Calculated properties

With DFT (PBEsol), we obtain for NaBaAgSnTe4 (space group I-4) a volume of 34.1 Å³/atom.
Calculations on ordered Si0.5Ge0.5 (space group Fmmm) (pressure: 3 GPa) with DFT (LDA) yield a lowest optical phonon at the zone centre (negative if imaginary) of 94.04 cm⁻¹.
With PET-MAD-S 1.6 (machine-learned potential), we obtain for ordered Mg0.5Hg0.5BeTe2 (space group P3m1) (with the lattice vectors of CdHgBe2Te4) (remark: without LO-TO splitting) a top optical phonon of 471 cm-1.
Calculations on GdAgO2 (space group R-3m) with SOGGA yield a largest spin moment on one atom of 6.765 μB.
With DFT (r2SCAN), we obtain for AgAl (space group P2/m) a volume of 16.4 Å³/atom. Measurements on AgAl (R-3m) find a volume of 17.18 Å³/atom (diffraction).
With BLYP+SOC, we obtain for Mg4AgAl (space group I422) an energy of formation of -0.14 eV/atom.
Calculations on ordered Ge0.5Sn0.5 (space group Pmma) with DFT (LDA) yield a density of states within about 0.2 eV of the Fermi level of 0.110 states/eV per atom.
With PBE0, we obtain for In2O3 (space group C2/m) ([100] axis strained uniaxially by +1.5%) a calculated band gap of 2.75 eV. In experiments on unstrained In2O3 (cubic, Ia-3), the band gap is 2.8 eV (direct).
Calculations on CuBS2 (space group I-42d) (-1% uniaxial strain along [110]) with DFT (r2SCAN) yield a calculated smallest direct gap of 1.994 eV. Experimentally, CuBS2 (I-42d) has an optical gap of 3.61 eV (at an unstated temperature, by diffuse reflectance, on a powder).
With DFT (PBEsol), we obtain for Hf2PdSb3 (space group P-4m2) a resistivity from phonons at 300 K (in the basal plane) of 29.57 μΩ cm, a resistivity from phonons at 300 K (along c) of 185.8 μΩ cm, an electron-phonon coupling constant λ of 0.549 and an electrons' mean free path at 300 K of 5.314 nm.
With r2SCAN+SOC, we obtain for In2GaTe2Se (space group P-3m1) (-1.5% biaxial strain parallel to (11-20)) an energy relative to the unstrained cell of 2.934 meV/atom and a mean in-plane stress, positive in tension of -1.191 GPa.
Calculations on NbRu2Pt (space group P4/mmm) (sheared by +2.25% between the [100] and [001] axes) with LAK yield a calculated band gap of 0.00 eV.
Calculations on ordered In0.2Ga0.6Al0.2P (space group Imm2) with hybrid DFT (HSE06) yield a calculated band gap of 2.12 eV.
Calculations on ordered In0.25Al0.75As0.5Sb0.5 (space group R3m) (ε_biax = +3% in the (0001) plane, all other strains zero) with r2SCAN+SOC yield a calculated band gap of 0.45 eV.
Calculations on Au3InSb2 (space group I4/mmm) with PET-OMat-S (machine-learned potential) yield an energy of formation of -0.10 eV/atom.
With HISS, we obtain for CdS (space group P3121) (remark: doubtful: this method may have relaxed the cell to another structure than the given one) a calculated band gap of 2.06 eV. Experimentally, CdS (P63mc) has a band gap of 2.58 eV (at 1.3 K).
Calculations on In2AlN3 (space group P-3m1) (-1.6% biaxial strain in the (0001) plane) with SG4 yield a volume of 10.8 Å³/atom.
Calculations on Ca6SeS5 (space group C2/m) with hybrid DFT (HSE06) yield a calculated band gap of 3.31 eV.
With DFT (PBEsol), we obtain for ZnMnSn (space group P4/nmm) (remark: not the ground state) a transverse speed of sound in a polycrystal of 2.442 km/s and an elastic Debye temperature of 319.3 K.
With DFT (r2SCAN), we obtain for PtSb2 (space group Pnnm) a volume of 23.8 Å³/atom. In experiments on PtSb2 (Pa-3), the volume is 22.28 Å³/atom (diffraction).
Calculations on Al2In2AsBi3 (space group Pmm2) with SevenNet-l3i5 (machine-learned potential) yield a shear modulus (Hill average) of 11.12 GPa, a Young's modulus (Hill average) of 30.40 GPa, a highest zone-centre vibration of the computed cell of 271.9 cm⁻¹, an energy of mixing from Al4AsBi3 and In4AsBi3 in the Pmm2 structure of 2.542 meV/atom, a Poisson's ratio (Hill average) of 0.367 and a longitudinal speed of sound in a polycrystal of 2.981 km/s.
Calculations on Ga3AlAs4 (space group Amm2) with DFT (PBEsol) yield a calculated band gap of 0.64 eV. Experiment gives Ga0.75Al0.25As (alloy, F-43m) a band gap of 1.81 eV (film, 300 K, direct, reflectivity).
With vdW-DF2, we obtain for AlB2-type CrB2 (+2.25% biaxial strain parallel to (11-20)) a calculated band gap of 0.00 eV. When unstrained CrB2 (P6/mmm) is measured, the band gap is 0 eV (a metal, no gap).
With AM05, we obtain for V2W (space group P-3m1) a density of states within about 0.4 eV of the Fermi level of 1.162 states/eV per atom.
With PET-MAD-S 1.6 (machine-learned potential), we obtain for Hg2Zn4TeSSe4 (space group C2) (sheared by +3.6% between the [100] and [010] axes) an energy relative to the unstrained cell of 3.162 meV/atom and a shear stress of 1.098 GPa.
Calculations on RbNa2LaI6 (space group R3) with DFT (PBEsol) (remark: without LO-TO splitting) yield a top optical phonon of 152 cm-1.
With r2SCAN+D3(BJ)-ATM, we obtain for SrCa2As2 (space group P-3m1) a volume of 30.1 Å³/atom.
With SG4, we obtain for ordered Rb0.5Na0.5MgP (space group P4mm) an energy of formation of -0.55 eV/atom.
Calculations on ordered Sc0.2In0.6Ga0.2N (space group R3m) with DFT (r2SCAN) yield a lowest optical phonon at the zone centre (negative if imaginary) of 54.85 cm⁻¹.
With PBE0+SOC, we obtain for PbSn2Te2Se (space group C2) (remark: doubtful: the cells may differ in a second way, such as a distortion that only some of them made, so their differences needn't come from the stated change) a calculated band gap of 0.92 eV.
With DFT (r2SCAN), we obtain for ordered Mg0.8Zn0.2S0.6Se0.4 (space group R3m) (-1% biaxial strain parallel to (0001)) a lattice constant a of 4.003 Å, a lattice constant c of 49.94 Å, a density of 2.995 g/cm³, a mean distance to the nearest neighbour of 2.434 Å, a shortest distance from S to its first shell of neighbours of 2.331 Å and a longest distance from S to its first shell of neighbours of 2.452 Å.
Calculations on ordered AuIn0.5Ga0.5SeTe (space group C2) with hybrid DFT (HSE06) yield a calculated smallest direct gap of 0.560 eV.